| Compound | Space group | System | Method | Remark | Result | experiment |
|---|---|---|---|---|---|---|
| Rh3Co7 | P3m1, #156 | Fe_Co center (site 2 of 7), 4.76% Fe | r²SCAN | - | N(E) within ~0.4 eV of EF 0.950 states/eV per atom; spin polarization near the Fermi level -42.53 %; total spin moment per cell 44.48 Bohr magnetons; maximum atom-resolved spin moment 2.918 Bohr magnetons | - |
| VTaTe4 | P2/m | sheet, 1 layer | GGA-PBE | - | work function 4.40 eV | - |
| CrBr3 | R-3 | sheet, 1 layer | rev-vdW-DF2 | - | CBM depth below vacuum 4.85 eV | - |
| MgZn2O3 | P3m1, #156 | (11-20) slab, 9.7 Å film | PBE+D3(BJ) | doubtful: it includes the strain energy of another functional's geometry | E_surf 1.43 J/m2 | - |
| InGaAsSb | R3m, #160 | (11-20) slab, 4.4 Å film | GGA-PBE | - | calculated energy gap 1.28 eV | - |
| BaSrCa2Nb4O12 | I4mm, #107 | - | GGA-PBEsol | doubtful: the cell and its end members may not have kept one structure | enthalpy of mixing ΔH_mix from the P4mm end members BaCaNb2O6 and SrCaNb2O6 0.377 meV per atom | - |
| ScInN2 | C2/m, #12 | C_N center (next to 2 In and 4 Sc), 1 in 16 | HSE | doubtful: the moment doesn't fit the electron count, so bands are partly filled on this k-mesh | calculated largest eigenvalue gap in the neighborhood of the Fermi level 1.739 eV; calculated occupied-unoccupied gap 0.000 eV; total spin moment per cell 0.500 Bohr magnetons; maximum atom-resolved spin moment 0.245 Bohr magnetons | - |
| CuGaW2O8 | P2, #3 | N_O center (site 3 of 4), 12.5% N | r²SCAN | - | calculated largest eigenvalue gap in the neighborhood of the Fermi level 1.022 eV; calculated occupied-unoccupied gap 1.022 eV | - |
| L11 NiCu | R-3m | (11-20) surface, 3.7 Å film | GGA-PBEsol | - | E_surf 2.34 J/m2 | - |
| TiO2-II | Pbcn | - | r²SCAN | - | cell length a 4.546 angstrom; lattice parameter b 5.513 angstrom; c 4.894 angstrom | a = 4.531, b = 5.501, c = 4.906 Å (powder, on the paper's own axes) |
| ScInAl2O6 | P-3m1, #164 | Cl_O center (site 2 of 3), 1 in 24 | MACE-MPA-0 (machine-learned potential) | - | energy of substitution 4.21 eV | - |
| gallium antimonide (GaSb) | - | - | PBE+D3 | - | longitudinal sound speed in the polycrystalline material 3.993 km s⁻¹; transverse acoustic velocity vT in polycrystalline form 2.284 km s⁻¹; Debye temperature from elastic wave velocities 243.8 K | longitudinal speed of sound = 4.3 km/s, transverse speed of sound = 2.52 km/s, Debye temperature = 270 K (ZnS type) |
| NaO3Cl | P21/m, #11 | (001) slab, 18.7 Å film | vdW-DF-C09 | - | E_surf 0.35 J/m2 | - |
| Be2ZnF6 | C222, #21 | - | GLLB-SC | - | me* 1.01 m_0 | - |
| WSeTe | P-6m2, #187 | - | HSE | - | calculated largest eigenvalue gap in the neighborhood of the Fermi level 0.903 eV; calculated occupied-unoccupied gap 0.903 eV | - |
| Ta2PdS6 | C2/m, #12 | neutral Pd_i center, 27-atom cell | rev-vdW-DF2 | - | maximum atomic displacement in the host lattice 0.088 angstrom | - |